Simulation summary

- zinc sulfide (No. 186), +3% biaxial strain parallel to (0001): SevenNet-0 (machine-learned potential) atomic volume 21.1 Å3/atom; vs measured: unstrained ZnS (16-layer polytype, P63mc): volume 19.78 Å³/atom (diffraction)
- TaMo3C2N2 (P3m1): MS0 (remark: doubtful: it includes the strain energy of another functional's geometry) formation energy per atom -0.20 eV atom⁻¹